DFT results

HfSn2O6 (space group P-31m), under uniaxial strain of +2.4% in the [0001] direction; LC-ωPBE; cell volume per atom 12.0 Å³ per atom
CuGa2AsS2 (space group I-4m2), under uniaxial strain of +1% in the [100] direction; HSE; cell volume per atom 20.4 Å³ per atom
CoBiS (space group Pmn21); PET-OMat-S (machine-learned potential); cell volume per atom 18.4 Å³ per atom
Ta2PdSb3 (space group P-4m2); HSE; cell volume per atom 20.1 Å³ per atom
YScCu2Ga2 (space group P-3m1); vdW-DF3-opt1; cell volume per atom 17.3 Å³ per atom
ZrO2 (space group P4_2/nmc), at a pressure of 20 GPa; DFT-LDA; cell volume per atom 9.9 Å³ per atom [experimental value: ZrO2 (P42/nmc) at ambient pressure: volume = 11.13 Å³/atom (diffraction)]
CdHg5Se2Te4 (space group Cm); r²SCAN; cell volume per atom 33.4 Å³ per atom
HfRuIrAl (space group F-43m), -1% uniaxial strain along [111]; HSE; cell volume per atom 15.0 Å³ per atom
LiHgBr3 (space group C2/m), biaxially strained by +1% in the (001) plane; r2SCAN+D3(BJ); cell volume per atom 29.3 Å³ per atom
Sr2RuRhSi2 (space group P-4m2); PET-MAD-S 1.6 (machine-learned potential); cell volume per atom 23.0 Å³ per atom
Ag2ZnSiTe4 (space group I-4); r²SCAN; cell volume per atom 29.9 Å³ per atom
HfMoN (space group P4/nmm); r2SCAN+SOC; cell volume per atom 13.1 Å³ per atom
Sc2Ni5RhB4 (space group Cmmm); HSE; cell volume per atom 10.7 Å³ per atom
InP (space group P-6m2); PET-OMAD-S (machine-learned potential); cell volume per atom 21.1 Å³ per atom [experimental value: InP (F-43m): volume = 25.41 Å³/atom (diffraction)]
In3Al4P7 (space group R3m); r²SCAN; cell volume per atom 22.7 Å³ per atom
Ta2NbCN2 (space group Pm); r2SCAN+SOC; cell volume per atom 11.7 Å³ per atom
YScCu2 (space group Fm-3m); SCAN; cell volume per atom 18.8 Å³ per atom
V2O (space group P-3m1); PET-OMAD-S (machine-learned potential) (remark: doubtful: it relaxed to a cell whose proportions differ from the given one's by over 8%); cell volume per atom 10.4 Å³ per atom
Al3NAs2 (space group I-4m2); r²SCAN; cell volume per atom 17.7 Å³ per atom
ordered Mg0.5Cd0.25Hg0.25S0.5Se0.5 (space group Pmm2), biaxially strained by +1.5% in the (010) plane; PET-MAD-S 1.6 (machine-learned potential); cell volume per atom 26.3 Å³ per atom
Cd6ZnS2Se5 (space group R3m); Stillinger-Weber (force field); cell volume per atom 26.1 Å³ per atom
beta-MoSi2 (space group P6222); AM05; cell volume per atom 13.1 Å³ per atom [experimental value: MoSi2 (I4/mmm): volume = 13.42 Å³/atom (diffraction)]
Sc3ZnAl2 (space group P4/mmm); r2SCAN+rVV10+SOC; cell volume per atom 18.8 Å³ per atom
BaSe3 (space group C2/m); optB86b-vdW; cell volume per atom 28.8 Å³ per atom [experimental value: BaSe3 (P-421m): volume = 28.15 Å³/atom (diffraction)]
Sn4PbS2Se3 (space group Imm2), at a pressure of 1 GPa; HSE; cell volume per atom 26.3 Å³ per atom
half-Heusler MgPtSb; DFT-LDA; cell volume per atom 20.0 Å³ per atom
PdNiCuSi (space group I-4m2); r²SCAN; cell volume per atom 12.0 Å³ per atom
Sr3InO (space group Pm-3m); HSE; cell volume per atom 28.4 Å³ per atom
ordered Hg0.4Cd0.6S (space group R3m); HSEsol; cell volume per atom 24.8 Å³ per atom
2H-YCuO2, under uniaxial strain of +1.6% in the [0001] direction; PET-OMat-S (machine-learned potential); cell volume per atom 15.6 Å³ per atom
RbSnSb (space group P3m1); PBEsol+D3; cell volume per atom 36.6 Å³ per atom
Sn3Ge2C (space group I-4m2); DFT-LDA; cell volume per atom 23.5 Å³ per atom